rhombohedral Au₃Ag₃Ge₁₀P₁₂ (R3m, #160)
functional: DFT-HSE06
theoretical band gap: 0.9 eV

rhombohedral MgSi₂H₂Br₂ (R3̄m, #166)
functional: DFT-HSE06
theoretical band gap: 2.9 eV

monoclinic ZnCu₂SiTe₃S (Cm, #8)
functional: DFT-HSE06
theoretical band gap: 1.2 eV

monoclinic LiBaGa₃N₄ (lithium barium gallium nitride) (P2/m, #10)
functional: DFT-HSE06
theoretical band gap: 2.4 eV

tetragonal CuMg₂ScTe₄ (copper magnesium scandium telluride) (I4̄2m, #121)
functional: DD-r²SCANH with spin-orbit coupling
theoretical band gap: 2.8 eV

Ag2SiS3 (Cmc21)
functional: DFT-HSE06
theoretical band gap: 2.3 eV

CsKI2 (R-3m)
functional: DFT-HSE06
theoretical band gap: 4.9 eV

orthorhombic PbAl₂O₄ (lead aluminum oxide) (Ama2, #40)
functional: DD-RSH-CAM with spin-orbit coupling
theoretical band gap: 6.0 eV

LaY2Si6N11 (P4bm)
functional: an optimally tuned hybrid with spin-orbit coupling
theoretical band gap: 4.9 eV

rhombohedral ordered BeTe₀.₈Se₀.₂ (R3m, #160)
functional: DFT-HSE06
theoretical band gap: 2.5 eV

tetragonal PdS (palladium sulfide) (P4₂/mmc, #131)
functional: DFT-HSE06
theoretical band gap: 1.0 eV
lab value: PdS (P42/m): band gap 1.6 eV (approximate, n-type)

orthorhombic ordered Hg₀.₂₅Zn₀.₇₅Se (Pmn2₁, #31)
functional: DFT-HSE06
theoretical band gap: 1.7 eV

triclinic Pb₄La₄Ti₇O₂₄ (lead lanthanum titanium oxide) (P1, #1)
functional: r²SCANh
theoretical band gap: 3.3 eV

orthorhombic TlInPO₅H (Pna2₁, #33)
functional: DFT-HSE06
theoretical band gap: 4.8 eV

tetragonal Sr₂SiC₄N₈ (I4̄2m, #121)
functional: r²SCANh
theoretical band gap: 5.2 eV

orthorhombic GeS (Pnma)
functional: optB86b-vdW
theoretical band gap: 0.5 eV
lab value: band gap 1.69 eV (orthorhombic layered, 80 K, optical absorption)

rhombohedral GeBrCl (R3m, #160)
functional: DD-r²SCANH with spin-orbit coupling
theoretical band gap: 3.8 eV

monoclinic LiTl₂IrO₆ (lithium thallium iridium oxide) (P2₁/c, #14)
functional: DFT-r2SCAN
theoretical band gap: 0.0 eV

KNaPbCd3O6 (P3112)
functional: DFT-r2SCAN
theoretical band gap: 0.9 eV

Be2Al2CSe2S (Pmm2)
functional: DFT-HSE06
theoretical band gap: 1.9 eV

orthorhombic AlAsO₄ (Cmmm, #65)
functional: DD-r²SCANH with spin-orbit coupling
theoretical band gap: 5.0 eV

trigonal BeSeO₄ (P3₁21, #152)
functional: DFT-HSE06
theoretical band gap: 6.3 eV

monoclinic Pd₂Bi₅Ge₃Sb₅O₃₀ (C2, #5)
functional: DFT-HSE06
theoretical band gap: 2.7 eV

Ga4Ge3O12 (C2/m)
functional: DFT-r2SCAN
theoretical band gap: 2.8 eV